Computed values

1. HfTi4S10 [C2/m], -1.6% biaxial strain in the (001) plane: rVV10 lowest ω_opt(Γ) (< 0 if imaginary) -73.31 cm^-1
2. tetragonal CGe2 [I-4m2, tetragonal]: r2SCAN volume per atom 15.1 Å³/atom
3. Na2SeS [P63mc]: LDA (remark: doubtful) hole effective mass (harmonic mean over directions) 0.578 m₀
4. orthorhombic CGe3Si4 [Amm2, orthorhombic]: BEEF-vdW volume per atom 19.0 Å³/atom
5. orthorhombic GeSi7 [Amm2, orthorhombic]: SCAN0 calculated bandgap energy 1.86 eV
6. trigonal AgH6InRu [P312, trigonal]: r2SCAN hole effective mass (harmonic mean over directions) 0.604 m₀
7. monoclinic Ag4CaIn2Sr5 [C2/m, monoclinic]: PBEsol Debye temperature from elastic wave velocities 187.6 K
8. orthorhombic AlAuInSc [Pmmm, orthorhombic]: HSE06 bulk modulus 94 GPa
9. rhombohedral FePb3SeTe3 [R3m, rhombohedral]: r2SCAN (remark: not the ground state) max. atomic spin moment ms 3.511 Bohr magnetons
10. tetragonal C6NbTa3V2 [P4mm, tetragonal]: WC average DOS within approximately ±0.4 eV of the Fermi level 0.457 states/eV per atom
11. orthorhombic Ca2CuS3 [Immm, orthorhombic]: HSE06 (remark: without LO-TO splitting) highest optical phonon frequency at Γ 376 cm^-1
12. monoclinic Be4KLi2NaP4 [C2/m, monoclinic]: HSE12 calculated smallest valence-to-conduction band gap at the same k-point 2.440 eV
13. tetragonal PdRuZn2 [P4/mmm, tetragonal]: rSCAN calculated bandgap energy 0.00 eV
14. tetragonal Br2Cl4K2Mn [I4/mmm, tetragonal], biaxial ε∥ = +2.4%, (001) plane: r2SCAN calculated bandgap energy 0.71 eV
15. orthorhombic Li2PbSSe2 [Cmc21, orthorhombic]: PBEsol effective mass of electrons 0.64 m₀
16. tetragonal CdGe2P4Sn [I-4, tetragonal], using the CdZnGe2P4 cell parameters: PBEsol average DOS within approximately ±0.2 eV of the Fermi level 0.570 states/eV per atom
17. xenotime-type lutetium phosphate: PBEsol (remark: without LO-TO splitting) highest optical phonon frequency at Γ 1048 cm^-1; vs observed: highest zone-centre phonon 1069 cm⁻¹ (single crystal, polarized micro-Raman at room temperature)
18. antifluorite magnesium silicide, pressurized to 3 GPa: PBEsol volume per atom 20.1 Å³/atom; vs observed: Mg2Si (Fm-3m) at ambient pressure: volume 21.22 Å³/atom (diffraction)
19. cubic Au3NaSe4Zr [P-43m, cubic]: PBEsol volume per atom 26.1 Å³/atom
20. tetragonal Al2BGaN4 [I-4, tetragonal], pressurized to 2 GPa: HSE06 calculated bandgap energy 4.37 eV
21. hexagonal GaNi2Sb [P-6m2, hexagonal]: PBEsol (remark: without LO-TO splitting) highest optical phonon frequency at Γ 295 cm^-1
22. hexagonal Ca2IN [P63/mmc, hexagonal], biaxial ε∥ = +3%, (10-10) plane: r2SCAN+D3(BJ)-ATM (remark: without LO-TO splitting) highest optical phonon frequency at Γ 466 cm^-1
23. tetragonal CoIrNbSi2 [I-4m2, tetragonal]: PBEsol E_form -0.59 eV/atom
24. rhombohedral Cd5SSe5Zn [R3, rhombohedral]: PET-MAD-S 1.6 (machine-learned potential) (remark: without LO-TO splitting) highest optical phonon frequency at Γ 268 cm^-1
25. tetragonal Ag2CuNbTe4 [P-42m, tetragonal]: HSE06 calculated smallest valence-to-conduction band gap at the same k-point 1.995 eV
26. rhombohedral Cd3PbSe4 [R3m, rhombohedral]: PBEsol E_form -0.48 eV/atom
27. trigonal Ir2O6Sr [P-31m, trigonal], [11-20], [1-100] shear strain component = +3.6%: SevenNet-0 (machine-learned potential) strain energy Es 1.294 meV atom⁻¹, τ 0.806 GPa
28. Hf2TaN2 [R-3m]: PBEsol volume per atom 13.2 Å³/atom
29. trigonal Bi6Ga5In [P3m1, trigonal], biaxial ε∥ = -1%, (0001) plane: PET-OMAD-S (machine-learned potential) strain energy Es 1.456 meV atom⁻¹, mean in-plane normal stress in the tension-positive convention -0.725 GPa
30. monoclinic BrFr2I3Tl2 [Pm, monoclinic]: PBEsol volume per atom 47.1 Å³/atom
31. Cu3PtNi2 [P3m1]: LDA magnetic moment 0.13 μB/atom
32. orthorhombic Pd3PtW2 [Pmm2, orthorhombic]: r2SCAN lowest ω_opt(Γ) (< 0 if imaginary) 77.80 cm^-1